| compound | space group | case | method | remark | result | expt. |
|---|---|---|---|---|---|---|
| Al4Ga3P6Sb | #160 | - | BEEF-vdW | doubtful: it includes the strain energy of another functional's geometry | formation energy from the elements -0.46 eV per atom | - |
| magnesium boron nitride (Mg3BN3) | #123 | - | r2SCAN | - | incompressibility 127 GPa | - |
| thallium lead iodide (TlPbI3) | #140 | - | r2SCAN | - | volume per atom 46.3 Å3/atom | TlPbI3 (Cmcm): volume = 40.81 Å³/atom (diffraction) |
| CsRbI2O6 | #6 | - | PBEsol | - | CBM effective mass 0.54 m_0 | - |
| SnNbHf | #107 | - | OFR2 | - | mean density of states in a window of roughly ±0.2 eV centred on EF 0.928 states/eV per atom; average electron speed at the Fermi level 2.466 10⁵ m/s | - |
| GaAgSTe | #9 | - | r2SCAN | doubtful | ⟨ε∞⟩ 8.086; zero-frequency electronic refractive index (directional average) 2.844 | - |
| GaW2P | #99 | using the W2SiP cell parameters | SOGGA11 | - | mean density of states in a window of roughly ±0.2 eV centred on EF 0.290 states/eV per atom; average electron speed at the Fermi level 3.554 10⁵ m/s | - |
| AlNiFeTi | #216 | +4.5% (001) biaxial strain | mBEEF | - | magnetization M 0.25 μ_B/atom | - |